InCuTiMg in P4mm by AM05 => volume 17 Å³/atom
NbAsS in Immm, uniaxially strained by +3% along [001] by SevenNet-0 (machine-learned potential) => volume 18 Å³/atom
AlB3PAs3 in Pm by DFT-r2SCAN => volume 15 Å³/atom
Ir2BaBAs in I4mm by HSEsol => volume 19 Å³/atom
MgGa2S2Te2 in C2 by PET-OMAD-S+D3(BJ) (machine-learned potential) => volume 25 Å³/atom
ordered CuIn0.5Al0.5Se2 in I-4, +1.5% equibiaxial strain in (001) by DFT-r2SCAN => volume 23 Å³/atom
SrTeO4 in P2/c by DFT-r2SCAN => volume 15 Å³/atom [experiment: SrTeO4 (Pbcn): volume 15.40 Å³/atom (295 K, diffraction)]
Sn2CuAu2Ni in Immm by PET-OMat-S (machine-learned potential) => volume 18 Å³/atom
ordered PtS0.5Se0.5 in P-4m2 by DFT-HSE06 => volume 20 Å³/atom
Ru3TiSc2Si3 in Amm2 by LAK => volume 15 Å³/atom
InAuNiSn in P3m1, +0.75% biaxial strain in the (11-20) plane by DFT-HSE06 => volume 20 Å³/atom
In3ZrHf2Mg6 in C2/m by SevenNet-0 (machine-learned potential) => volume 22 Å³/atom
Mg2Zn3Al in R-3m by DFT-r2SCAN => volume 17 Å³/atom
RbTlIn2Cl4 in P2/m, +3.6% biaxial strain in the (010) plane by DFT (LDA) => volume 31 Å³/atom
3R-GaCuO2 by DFT-r2SCAN => volume 11 Å³/atom [experiment: volume 11.32 Å³/atom (diffraction)]
WHfVC3 in P-3m1 by DFT-PBEsol => volume 10 Å³/atom
RuAsSe in P21/c by rev-vdW-DF2 => volume 18 Å³/atom
Hf2PbSrO6 in Imm2, uniaxially strained by +2% along [001] by DFT-PBEsol => volume 14 Å³/atom
GeSn5C2 in R3m by DFT-r2SCAN => volume 22 Å³/atom
ZnO by PET-MAD-S 1.6 (machine-learned potential) => volume 12 Å³/atom [experiment: volume 11.90 Å³/atom (293 K, diffraction)]
TaSiP in P4/nmm by rev-vdW-DF2 => volume 15 Å³/atom
AuPdCa2 in Fm-3m, +0.5% equibiaxial strain in (110) by DFT-PBEsol => volume 22 Å³/atom
Na6S2Se in I4/mmm by DFT-PBEsol => volume 24 Å³/atom
SnIn2TeO8 in Cmmm, under 2 GPa by DFT-PBEsol => volume 12 Å³/atom